Simulation summary

Calculations on ordered Cd$_{0.5}$Hg$_{0.5}$S(11$\bar{2}$0) (space group #156) (6.3 Å thick film) with PBE yield an electron affinity of 4.34 eV.

With PBE, we obtain for the indium gallium aluminum phosphide In$_{2}$GaAl$_{3}$P$_{6}$ (space group #157) a density of 3.474 g/cm³, a mean distance to the nearest neighbour of 2.408 Å, a lattice constant a of 6.907 Å, a lattice constant c of 6.552 Å and a mean distance from P to its 4 nearest neighbours of 2.449 Å.

Calculations on a neutral S vacancy (next to 2 Ta and 1 W) in Ta2WReS8 (space group Pmm2) (24-atom cell) with rev-vdW-DF2 yield a density of states within about 0.4 eV of the Fermi level of 0.188 states/eV per atom.

With PBE+D3(BJ), we obtain for a two-dimensional (2D) nanosheet of molybdenum rhenium sulfide MoReS$_{4}$ (space group #8) (1 layer thick) a mean distance to the nearest neighbour of 2.391 Å, a height between the outermost atoms of 3.304 Å, a lattice constant a of 3.102 Å and a lattice constant b of 5.493 Å.

With rev-vdW-DF2, we obtain for a Hf dopant on a Bi site (HfBi) in demicheleite-(I) (BiSI) (1 out of 8) a substitution energy of -1.31 eV.

With PET-OMAD-S (machine-learned potential), we obtain for neutral antisite Al on the Zn sublattice (AlZn) in intermetallic ZnAl (space group #166) (50-site supercell, μ_Zn at the Zn-rich limit) a formation energy of 0.00 eV.

Calculations on intermetallic Hf$_{2}$Ta$_{3}$ (space group #12) with PET-OMAD-S (machine-learned potential) yield a volume of 19.0 Å³/atom.

With vdW-DF-cx, we obtain for the niobium tungsten boride NbW$_{3}$B$_{4}$ (space group #38) a density of states within about 0.4 eV of the Fermi level of 0.370 states/eV per atom.

Calculations on CdAgAsS$_{3}$ (space group #9) with r2SCAN yield a volume of 22.6 Å³/atom.

Calculations on a two-dimensional (2D) nanosheet of tungsten sulfide WS$_{2}$ (space group #194) (2L) with PBE+D3(BJ) yield an ionization energy of 5.25 eV. Measurements on WS2 (R3m) find an ionisation energy of 5.74 eV (film, 1 layer).

Calculations on a sheet of MoSTe with r2SCAN (remark: doubtful) yield an ionization energy of 4.51 eV.

Calculations on Al substituting for Si (site 2 of 5) in SiC (space group P3m1) (1 in 20) with MACE-MPA-0 (machine-learned potential) yield a substitution energy of 0.63 eV.

With PBEsol, we obtain for the yttrium scandium indium nitride YScInN$_{3}$ (space group #12) a formation energy of -1.22 eV/atom.

With PBE, we obtain for ε-FeSi-type NiSi(001) (6.8 Å thick film) a work function of 4.61 eV. In experiments on NiSi (Pnma), the work function is 4.82 eV.

With HSEsol, we obtain for the (11-20) surface of CdHgSeTe (space group P3m1) (11.4 Å film) a calculated band gap of 1.45 eV.

With r2SCAN, we obtain for the lanthanum rhodium silicide LaRhSi$_{3}$ (space group #107) a lattice constant a of 4.272 Å and a lattice constant c of 9.863 Å. Experimentally, it has a = 4.269, c = 9.829 Å (BaNiSn3 type, powder x-ray diffraction).

With PBE, we obtain for the (010) surface of scandium aluminum indium nitride Sc$_{4}$AlInN$_{6}$ (space group #59) (9.4 Å thick film) an ionization energy of 3.49 eV.

Calculations on the (100) surface of thorium copper silicide ThCu$_{2}$Si$_{2}$ (space group #129) (6.1 Å thick film) with r²SCAN+SOC yield a calculated band gap of 0.00 eV.

With PBE, we obtain for the (11$\bar{2}$0) surface of scandium gallium oxide ScGaO$_{3}$ (space group #161) (10.5 Å thick film) an ionization energy of 6.79 eV.

With MACE-MPA-0 (machine-learned potential), we obtain for Ti2N2O (space group Cmc21) a shear modulus (Hill average) of 25.72 GPa, a Young's modulus (Hill average) of 68.74 GPa, a Poisson's ratio (Hill average) of 0.336, a longitudinal speed of sound in a polycrystal of 6.154 km/s, a transverse speed of sound in a polycrystal of 3.056 km/s and an elastic Debye temperature of 398.3 K.

Calculations on the magnesium cadmium zinc oxide MgCd$_{2}$Zn$_{3}$O$_{6}$ (space group #156) with LDA yield a calculated gap between filled and empty levels of 0.033 eV.

With HSE06@PBE, we obtain for ordered Mg$_{0.5}$Zn$_{0.5}$O(11$\bar{2}$0) (space group #156) (8.2 Å thick film) a calculated smallest direct gap of 3.791 eV. In the lab, Mg0.5Zn0.5O (alloy, P63mc) shows a band gap of 4.5 eV (film).

With HSE06, we obtain for ordered Sb$_{2}$Se$_{1.5}$Te$_{1.5}$(010) (space group #12) (8.3 Å thick film) a calculated smallest direct gap of 1.441 eV.

With PBE, we obtain for Cd8SSe4Te3 (space group P3m1) a lattice constant a of 4.473 Å and a lattice constant c of 29.25 Å.

Calculations on ordered In$_{1.5}$Al$_{0.5}$O$_{3}$ (space group #146) with PBE+D3(BJ) yield a formation energy of -1.97 eV/atom.

With PBE0@PBE, we obtain for ordered W$_{0.5}$Mo$_{0.5}$O$_{3}$ (space group #38) a calculated band gap of 2.38 eV.

Calculations on the (001) surface of Ba2TiO4 (space group I4/mmm) (20.2 Å film) with HSE06 yield an electron affinity of 0.98 eV.

With PBEsol, we obtain for Ga substituting for Ge (site 2 of 2) in HfZrGe2O8 (space group I-4) (1 in 4) a substitution energy of 1.63 eV.

With LAK, we obtain for the (110) surface of BN (space group F-43m) (6.4 Å film) (remark: doubtful: it includes the strain energy of another functional's geometry) a surface energy of 2.87 J/m2.

With PBE+D3(BJ), we obtain for a neutral vacancy on the Cl sublattice (VCl) in scandium chloride ScCl$_{3}$ (space group #148) (biaxially strained by +1.5% in the (0001) plane, supercell of 32 atoms, chlorine-rich) a formation energy of 3.90 eV.

With LDA, we obtain for Cl substituting for S (next to 3 Mo) in W3MoS2Se6 (space group P3m1) (1 in 6) (remark: doubtful: it includes the strain energy of another functional's geometry) a substitution energy of 0.92 eV.

With LDA, we obtain for ZrSiS(100) (space group #129) (8.8 Å thick film) a work function of 4.77 eV.